Simulation summary

When C1 Si1 in P3m1, no. 156 is calculated with GFN1-xTB (tight binding), the computed energy gap is 2.23 eV. As measured, C1 Si1 (hexagonal, P63mc) has a band gap of 3.0 eV (293 K). We ran DFT-PBEsol on lithium copper aluminum oxide (Li2CuAl3O6) in C2/m, no. 12 and found that its computed minimum direct band gap is 2.645 eV. We ran DFT-PBEsol on Zn2STe in R3m (+1.5% uniaxial strain along [0001]) and found that its lowest zone-center optical phonon frequency (negative if imaginary) is 44.10 cm^-1. When infinite-layer CaFeO2 in P4/mmm, no. 123 (on the lattice of CaCuO2) is calculated with DFT-PBE, the net magnetization is 0.74 μB/atom. We ran MACE-MPA-0+D3(BJ) (machine-learned potential) on yttrium gallium oxide (Y3GaO6) in Cmc2_1, no. 36 (-0.5% uniaxial strain along [001]) and found that its E_strain is 0.254 meV per atom and its σ (uniaxial, tension positive) is -1.215 GPa. When trigonal FePO4 is calculated with DFT-PBEsol (remark: not the ground state), the heat of formation is -1.87 eV atom⁻¹. When it is measured, the formation enthalpy is -1267 kJ/mol, or -2.189 eV/atom (α, 298 K). We ran DFT-PBE on zinc-blende ZnS in F-43m, no. 216 (+1.6% uniaxial strain along [001]) and found that its average electron effective mass is 0.17 m₀. Experimentally, unstrained ZnS (zincblende, F-43m) has an electron mass of 0.3 m_e (298 K). When YInN2 in P4/nmm is calculated with DFT-PBE, the bulk modulus K is 154 GPa. When RuNiAl2 intermetallic in P4/mmm, no. 123 (-1.5% uniaxial strain along [100], other dimensions held) is calculated with DFT-PBEsol, the lowest zone-center optical phonon frequency (negative if imaginary) is 172.4 cm^-1. When MnCoNi6 intermetallic in R-3m, no. 166 is calculated with DFT-PBEsol (remark: doubtful), the degree of spin polarisation around EF is -39.48 %. When CdS in P-6m2 is calculated with optB88-vdW (remark: doubtful), the density of electronic states g(E) within roughly 0.4 eV on either side of the Fermi level is 0.201 states/eV per atom. We ran DFT-PBEsol on Ge1 O4 Si1 in P2_1/c, no. 14 (+2.25% uniaxial strain along [001], other dimensions held) and found that its average electron effective mass is 0.34 m₀. We ran optB88-vdW on Mg5Zn2O7 in R-3m (-1.5% uniaxial strain along [11-20]) and found that its average electron effective mass is 0.34 m₀. When lithium vanadium telluride (Li3VTe4) in Pm-3m, no. 221 is calculated with LAK, the density of electronic states g(E) within roughly 0.2 eV on either side of the Fermi level is 0.867 states/eV per atom, the degree of spin polarisation around EF is 81.63 % and the largest local spin magnetic moment μ_spin is 3.373 Bohr magnetons. We ran DFT (r2SCAN) on Na2TaNbO6 in P4mm and found that its average volume per atom is 12.4 Å³/atom. When ScCd4 intermetallic in I4/m, no. 87 (-2% uniaxial strain along [001]) is calculated with MACE-MPA-0 (machine-learned potential), the average volume per atom is 22.0 Å³/atom. When tantalum niobium tungsten sulfide (TaNbW2S8) in P-6m2, no. 187 is calculated with GFN1-xTB (tight binding) (remark: without LO-TO splitting), the maximum zone-center phonon frequency (no LO-TO splitting) is 438 cm^-1. When GaAl2N3 in C222 (at 2.5 GPa) is calculated with DFT (r2SCAN), the longest Ga–neighbour distance in the first coordination sphere is 1.945 Å and the ΔV/V0 is -1.173 %. When Lu1 O7 Sc1 Si2 in C2, no. 5 (+1.6% biaxial strain in the (010) plane, other dimensions held) is calculated with DFT (r2SCAN), the computed energy gap is 5.24 eV. When InAlO3 in Cm (-0.75% uniaxial strain along [001]) is calculated with DFT-PBE, the E_strain is 0.324 meV per atom and the σ (uniaxial, tension positive) is -1.094 GPa. When ZrTaN2 in P-6m2 is calculated with DFT-PBE (remark: without LO-TO splitting), the maximum zone-center phonon frequency (no LO-TO splitting) is 639 cm^-1. When hexagonal La2O3 in P-3m1, no. 164 (+0.75% biaxial strain in the (0001) plane) is calculated with PBE+D3(BJ), the average volume per atom is 16.6 Å³/atom. Experimentally, unstrained La2O3 (Ia-3) has a volume of 18.62 Å³/atom (diffraction). We ran PET-OMAD-S+D3(BJ) (machine-learned potential) on cubic perovskite CsCdF3 in Pm-3m (-2.4% biaxial strain in the (001) plane) and found that its average volume per atom is 16.9 Å³/atom. We ran DFT (r2SCAN) on rock-salt LiCl (+2% biaxial strain in the (001) plane) (remark: doubtful) and found that its mean distance to the closest neighbouring atom is 2.503 Å, its shortest Li nearest-neighbour distance is 2.503 Å, its longest Li–neighbour distance in the first coordination sphere is 2.591 Å and its lattice strain perpendicular to the (001) planes is -1.476 %.